revTPSS run on ordered Sn0.5Ge0.5Se, two-dimensional crystal, +4% in-plane biaxial strain (remark: doubtful) finished: IP = 5.1 eV
r2SCAN meta-GGA run on orthorhombic Ni2O7Ta2 (space group Ima2) finished: maximum atom-resolved spin moment = 1.670 Bohr magnetons
GW (G0W0@PBEsol) run on rutile O2Ti finished: theoretical band gap = 3.2 eV [lab value: band gap 3.02 eV (rutile)]
DFT (PBE) run on monoclinic ordered Zr0.75Hf0.25O2 (space group C2/c) finished: CBM effective mass = 0.83 m_e
LDA (VWN) run on β-GaS, biaxial ε_∥ = +1.5%, (0001) plane finished: theoretical band gap = 1.1 eV [lab value: unstrained GaS (P63/mmc): band gap 2.5 eV]
DFT (PBEsol) run on monoclinic ordered Ge0.75Si0.25O2 (space group C2/m), under uniaxial strain of +2.25% in the [100] direction, other dimensions fixed finished: CBM effective mass = 0.28 m_e
rigid-ion Morse (force field) run on tetragonal ordered SrZr0.5Ti0.5O3 (space group I4/m) finished: atomic volume = 13 Å3/atom
GFN1-xTB (tight binding) run on tetragonal ordered InP0.5As0.5 (space group P-4m2) finished: elastic constant C44 = 23.72 GPa, Poisson's ratio (Hill) = 0.358, empirically predicted hardness H_V = 2.852 GPa, polycrystalline longitudinal elastic wave velocity v_l = 4.089 km/s, transverse sound velocity v_t of the polycrystalline aggregate = 1.922 km/s, Debye temperature from elastic constants = 214.1 K
DFT (PBE) run on hexagonal Ni5Sc (space group P6/mmm), +2.4% (10-10) biaxial strain, out-of-plane dimension fixed finished: nearest-neighbor distance averaged over all atoms = 2.467 angstrom, shortest Ni nearest-neighbour distance = 2.388 angstrom, longest Ni bond length in the first coordination shell = 2.463 angstrom
SCAN run on O3-CoNaO2 (space group R-3m), at 10 GPa (remark: doubtful) finished: harmonic mean of the directional hole effective masses = 3.645 m_e
TASK run on Cd2WMoO8 (space group P2) (remark: doubtful: the k-points may have missed a band edge, or a crossing of bands) finished: CBM effective mass = 2.34 m_e
SevenNet-l3i5 (machine-learned potential) run on rhombohedral BBe2H2KO3 (space group R32) finished: G_H = 35.81 GPa, E_VRH = 89.04 GPa, elastic constant C11 = 210.8 GPa, elastic constant C12 = 65.16 GPa, elastic constant C13 = 20.00 GPa, elastic constant C33 = 44.65 GPa
WC run on 2H-BaMnO3 (space group P6_3/mmc), ferromagnetically ordered finished: maximum atom-resolved spin moment = 2.652 Bohr magnetons [lab value: BaMnO3 (P63/mmc): ordered moment 1.31 μB (for Mn, 1.7 K, neutron powder diffraction)]
HSE06@PBE run on BaCaZr2O6 (space group P4/mmm) finished: theoretical minimum direct energy gap = 5.453 eV
DFT (PBE) run on trigonal C2PtRb2 (space group P-3m1) (remark: doubtful) finished: harmonic mean of the directional hole effective masses = 0.493 m_e
DFT (PBEsol) run on orthorhombic S4SnSr2 (space group Ama2), [100] axis strained uniaxially by -1% finished: total energy per atom referenced to zero strain = 0.357 meV per atom, uniaxial stress (tension positive) = -0.400 GPa